Calculated properties

InP by DFT-LDA -> cell volume per atom 24.8 Å³ per atom [measured: volume = 25.27 Å³/atom (diffraction)]
RhMoNbTi [F-43m] by DFT (r2SCAN) -> theoretical band-gap energy 0.00 eV
AlAs by DFT (r2SCAN) -> theoretical lowest direct band-gap energy E_dir 2.637 eV [measured: smallest direct gap = 3.0 eV (zincblende)]
rutile SnO2, (001) plane strained biaxially by +3% by AM05 -> cell volume per atom 12.7 Å³ per atom [measured: unstrained SnO2 (P42/mnm): volume = 11.91 Å³/atom (diffraction)]
ordered Mg0.5Cd0.5Ag [Fm-3m], in the unit cell of MgAg2Zn by rSCAN -> DOS within ~0.2 eV of EF 0.239 states/eV per atom, Fermi-surface average of vF 14.51 10⁵ m/s
InCuPd2 [P3m1] by PET-OMat-S (machine-learned potential) -> lowest ω_opt(Γ) (< 0 if imaginary) 63.92 1/cm
omega-phase Ti by AM05 -> elastic constant C13 55.33 GPa, elastic constant C33 261.3 GPa, elastic constant C44 57.01 GPa, Poisson's ratio (Hill) 0.266, polycrystalline P-wave velocity 6.507 km s⁻¹, transverse wave speed cT in a polycrystalline solid 3.673 km s⁻¹ [measured: C13 = 60.8 GPa (300 K, measured polycrystal stiffness), C33 = 228.4 GPa (300 K, measured polycrystal stiffness), C44 = 70.5 GPa (300 K, measured polycrystal stiffness); Ti (P63/mmc): longitudinal speed of sound = 6130 m/s (293 K), transverse speed of sound = 3125 m/s (298 K); Ti (hcp, P63/mmc): Poisson's ratio = 0.34]
YTlS2 [R-3m] by DFT (PBEsol) -> bulk elastic modulus 52 GPa
CuRu2Ti [P4/mmm] by PET-OMat-S (machine-learned potential) (remark: without LO-TO splitting) -> highest-frequency Γ mode without LO–TO splitting 265 1/cm
fcc Tc by DFT (r2SCAN) -> elastic Debye temperature θD 490.3 K [measured: Tc (A3, P63/mmc): Debye temperature = 411 K]
NbVHfN3 [I4mm] by DFT (PBEsol) -> bulk elastic modulus 294 GPa
Mg2Si [Fm-3m] by HSE06+D3(BJ) -> theoretical band-gap energy 0.57 eV [measured: band gap = 0.77 eV (antifluorite, 0 K, indirect)]